{"compound": "Pb₂HfTiO₆", "space_group": "P4mm, no. 99", "method": "MACE-MPA-0 (machine-learned potential)", "E_f [eV/atom]": -2.60}
{"compound": "MgZnO2", "space_group": "P3m1", "system": "-2% biaxial strain in the (10-10) plane", "method": "PBEsol", "remark": "without LO-TO splitting", "top zone-centre optical mode [cm⁻¹]": 661}
{"compound": "BiMnO3", "space_group": "P4mm", "method": "PBE", "maximum atom-resolved spin moment [μ_B]": 3.621, "experiment": "BiMnO3 (monoclinic perovskite, C2): ordered moment = 3.2 μB (for Mn, 20 K, neutron powder diffraction)"}
{"compound": "ZnAl₂S₄", "space_group": "Fd3̄m, no. 227", "method": "WC", "V/N [A^3/atom]": 17.8, "experiment": "volume = 17.88 Å³/atom (diffraction)"}
{"compound": "GaAl5N6", "space_group": "Amm2", "method": "PET-MAD-S 1.6 (machine-learned potential)", "V/N [A^3/atom]": 10.0}
{"compound": "MnCoAlSi", "space_group": "F-43m", "method": "optB88-vdW", "bulk modulus B [GPa]": 205}
{"compound": "BaSrZrTiO₆", "space_group": "P4₂/m, no. 84", "method": "PBEsol", "a-axis lattice constant [Å]": 5.705, "c-axis lattice parameter [Å]": 8.089, "crystallographic density Dx [g/cm³]": 5.803, "average nearest-neighbor distance [Å]": 2.132}
{"compound": "Ga₅AlP₆", "space_group": "P3m1, no. 156", "system": "-1% equibiaxial strain in (0001)", "method": "PBE", "V/N [A^3/atom]": 20.5}
{"compound": "Zn₄ZrP₂As₂", "space_group": "P4/mmm, no. 123", "system": "-1% equibiaxial strain in (001)", "method": "SevenNet-l3i5 (machine-learned potential)", "V/N [A^3/atom]": 19.9}
{"compound": "MgAl₂ZrO₆", "space_group": "P4/mmm, no. 123", "method": "PBEsol", "remark": "without LO-TO splitting", "top zone-centre optical mode [cm⁻¹]": 876}
{"compound": "Pb₂CuTeO₆", "space_group": "Fm3̄m, no. 225", "method": "PBE", "remark": "doubtful: a missing or small moment may come from starting with too little spin, or none", "D(E) averaged from about 0.2 eV below to about 0.2 eV above EF [states/eV per atom]": 0.337}
{"compound": "Cd₃HgZnSe₅", "space_group": "Cc, no. 9", "method": "LDA", "remark": "doubtful: it includes the strain energy of another functional's geometry", "energy measured from that of the Cm ordering with an unlike-pair fraction of 33% [meV atom⁻¹]": -3.102}
{"compound": "Co₁₀Pd₅Ni", "space_group": "Pm, no. 6", "system": "uniaxial [001] strain of +1%", "method": "PBEsol", "total magnetic moment per atom [μB/atom]": 1.27}
{"compound": "Pt2GeSi", "space_group": "Pmc21", "method": "PBEsol", "D(E) averaged from about 0.2 eV below to about 0.2 eV above EF [states/eV per atom]": 0.248}
{"compound": "Ta₃Zn", "space_group": "Pmm2, no. 25", "method": "vdW-DF-cx", "D(E) averaged from about 0.2 eV below to about 0.2 eV above EF [states/eV per atom]": 0.898, "average band velocity magnitude at EF [10⁵ m/s]": 3.008}
{"compound": "MgZn₂S₃", "space_group": "Imm2, no. 44", "method": "MACE-MPA-0 (machine-learned potential)", "V/N [A^3/atom]": 21.2}